- VMnAlB₂ (Amm2, #38): SevenNet-0 (machine-learned potential) (remark: without LO-TO splitting) highest zone-center phonon frequency 776 cm⁻¹
- copper dialuminide (P3̄m1, #164): PBE+D3(BJ) density of states within about 0.4 eV of the Fermi level 0.252 states/eV per atom
- ordered Sn₀.₂₅Si₀.₂₅Ge₀.₅ (P4̄m2, #115): DFT (LDA) bulk modulus 69 GPa
- MnRhAs (P6̄2m, #189), copper dopant on a rhodium site (Cu(Rh)), 16.7% Cu-doped: DFT-PBEsol lattice constant a 6.391 Å, lattice constant c 3.587 Å, mean distance from the doped site to its 4 nearest neighbours 2.429 Å, change in volume per atom -0.625 %
- ThNiIn (P31m, #157), magnesium dopant on an indium site (Mg(In)), 1 of 9 replaced: DFT-r2SCAN density of states within about 0.4 eV of the Fermi level 0.611 states/eV per atom
- GeSn₄SiN₈ (Pm, #6): DFT-PBE volume 15.2 Å³ per atom
- cubic Laves phase Mg₂La: DFT-r2SCAN density of states within about 0.4 eV of the Fermi level 0.878 states/eV per atom
- zinc silicate (I4̄2d, #122), indium dopant on a silicon site (In(Si)), 1 of 4 replaced: DFT-PBE computed widest gap near the Fermi level 2.231 eV, computed gap between filled and empty levels 0.000 eV [experiment: undoped Zn2SiO4 (willemite, R-3): band gap = 5.4 eV]
- Sb₂SeTe₂ (R3m, #160), sheet, 1L: DFT-HSE06 (remark: doubtful) electron affinity 4.05 eV
- Hf3Ru3BiAsP (P-6): DFT-PBEsol density of states within about 0.4 eV of the Fermi level 0.492 states/eV per atom, energy of mixing from Hf3Ru3BiAs2 and Hf3Ru3BiP2 in the P3 structure -10.16 meV/atom
- Bi₂Sb₆SeSTe₁₀ (Pm, #6): PBE+D3(BJ) energy of mixing from BiSb3SeTe5 and BiSb3STe5 in the Cm structure 1.328 meV/atom
- Cd₂Hg₂ZnS₅ (Imm2, #44): Stillinger-Weber (force field) (remark: without LO-TO splitting) highest zone-center phonon frequency 437 cm⁻¹
- alpha-cristobalite SiO2 (P41212), (001) surface, 8.9 Å film: PW91 ionization potential 8.22 eV [experiment: SiO2 (amorphous): ionisation energy = 9.4 eV]
- Co₃Fe (Pm3̄m, #221), neutral cobalt vacancy defect (Vac(Co)), simulation box of 32 atoms: DFT-PBEsol density of states within about 0.4 eV of the Fermi level 1.188 states/eV per atom, spin polarisation near the Fermi level -41.69 %, net spin moment of the cell 56.89 μB, largest spin moment on one atom 2.575 μB
- 3R-TaS2 (R3m): WC density of states within about 0.2 eV of the Fermi level 0.733 states/eV per atom, mean Fermi velocity 2.796 10⁵ m/s
- NbSSe, Bi substituting for Nb in a sheet, 14.3% Bi: DFT-PBEsol (remark: doubtful) work function 5.82 eV
- LiBiCl₄ (C2/m, #12): PBE+D3(BJ) formation energy -1.35 eV per atom
- FeB-type titanium monosilicide(1 0 0) surface, 6.5 Å thick film: DFT (LDA) (remark: doubtful: it includes the strain energy of another functional's geometry) surface energy 2.58 J/m²
- InGaAlP₃(112̄0) surface (P3m1, #156), 7.9 Å thick film: HSE06@PBE computed band gap 2.02 eV
- YNi2B2C (I4/mmm), (100) surface, 3.5 Å film: DFT-PBE (remark: doubtful: it includes the strain energy of another functional's geometry) surface energy 2.10 J/m²
- Li₉Bi₂Sb (Immm, #71): DFT-r2SCAN computed smallest direct gap 0.957 eV
- silver aluminum sulfide(112̄0) surface (P3m1, #156), 5.2 Å thick film: DFT-PBE (remark: doubtful: it includes the strain energy of another functional's geometry) surface energy 0.54 J/m²
- InScZnO₄ (R3m, #160), neutral zinc vacancy defect (Vac(Zn)), simulation box of 28 atoms: DFT-PBEsol largest spin moment on one atom 0.304 μB
- BaNi2P2 (I4/mmm), (100) surface, 5.9 Å film: vdW-DF-C09 work function 3.00 eV
- Mn3Ge (Pm-3m): DFT-PBEsol density of states within about 0.4 eV of the Fermi level 1.089 states/eV per atom, spin polarisation near the Fermi level 47.56 %, largest spin moment on one atom 1.678 μB [experiment: Mn3Ge (P63/mmc): ordered moment = 2.5 μB (for Mn, roughly, at 100 K, by neutron diffraction, on a powder)]
- scandium phosphide(112̄0) surface (P6₃/mmc, #194), 7.4 Å thick film: PET-MAD-S 1.6 (machine-learned potential) surface energy 1.47 J/m²
- HfTa₂Ge₆ (C222, #21), neutral tantalum vacancy defect (Vac(Ta)), 36-atom cell, μi = μi(pure element): DFT-PBEsol formation energy 2.84 eV
- RbNaF2 (P4/mmm), (110) surface, 13.2 Å film: DFT-r2SCAN surface energy 0.01 J/m²
- CoPtGeSi (Pmc21), (010) surface, 18.1 Å film: DFT-PBEsol work function 4.72 eV
- PdAu3, (111) film, about 9 Å thick: LDA (VWN) (remark: doubtful) density of states within about 0.2 eV of the Fermi level 0.404 states/eV per atom
- ordered Si₀.₅Sn₀.₅ (Cm, #8), neutral tin vacancy defect (Vac(Sn)) (site 5 of 5), 30-atom cell, Sn-rich growth conditions: r²SCAN+rVV10 (remark: doubtful: it includes the strain energy of another functional's geometry) formation energy 0.22 eV
- In₃P₂As (P3m1, #156): DFT-PBEsol lattice constant a 4.206 Å, lattice constant c 10.30 Å